{"formula": "Rb2GeTeSeS", "sg": "C2/m", "xc": "r2SCAN+rVV10", "calculated band gap Eg [eV]": 1.69}
{"formula": "triclinic CuCd2(AsO4)2", "sg": "P-1", "xc": "r2SCAN", "calculated band gap Eg [eV]": 1.89}
{"formula": "rhombohedral BaSbO3", "sg": "R-3", "xc": "HSE06", "calculated band gap Eg [eV]": 1.54, "experiment": "BaSbO3 (breathing-distorted cubic perovskite, Fm-3m): smallest direct gap = 2.54 eV (powder, 300 K, diffuse reflectance spectroscopy)"}
{"formula": "Sr3Ag2Sn2", "sg": "Pbcm", "xc": "r2SCAN", "calculated band gap Eg [eV]": 0.00}
{"formula": "rhombohedral PbSn2I6", "sg": "R-3m", "xc": "HSE06", "calculated band gap Eg [eV]": 2.46}
{"formula": "monoclinic Ag2Al", "sg": "P2_1/m", "xc": "r2SCAN", "calculated band gap Eg [eV]": 0.00}
{"formula": "CsYbGaS3", "sg": "Cmcm", "xc": "HSE06", "calculated band gap Eg [eV]": 0.76}
{"formula": "cubic U3Co3Sb4", "sg": "I-43d", "xc": "r2SCAN", "calculated band gap Eg [eV]": 0.00, "experiment": "band gap = 0 eV (metallic, no gap)"}
{"formula": "CaVO2", "sg": "R-3m", "xc": "GW (G0W0@r2SCAN)", "calculated band gap Eg [eV]": 2.87}
{"formula": "Sc3Ag2Al4", "sg": "C2/m", "xc": "r2SCAN", "calculated band gap Eg [eV]": 0.00}
{"formula": "trigonal CaGeWO6", "sg": "P-31c", "xc": "HSE06", "calculated band gap Eg [eV]": 4.14}
{"formula": "Lu5Y3O12", "sg": "I212121", "xc": "HSE06", "calculated band gap Eg [eV]": 5.54}
{"formula": "K2CeAcSe4", "sg": "P2/m", "xc": "HSE06", "calculated band gap Eg [eV]": 3.12}
{"formula": "C9H8BrNO2", "sg": "P-1", "xc": "r2SCAN+rVV10", "calculated band gap Eg [eV]": 1.98}
{"formula": "tetragonal Ag15Al4Sn", "sg": "P4/mmm", "xc": "r2SCAN", "calculated band gap Eg [eV]": 0.00}
{"formula": "monoclinic Sr2InSbO6", "sg": "C2/m", "xc": "HSE06", "calculated band gap Eg [eV]": 3.50, "experiment": "Sr2InSbO6 (P21/c): optical gap = 4.0 eV (roughly, leaving aside a weak absorption at lower energies, at room temperature, by diffuse reflectance, on a powder)"}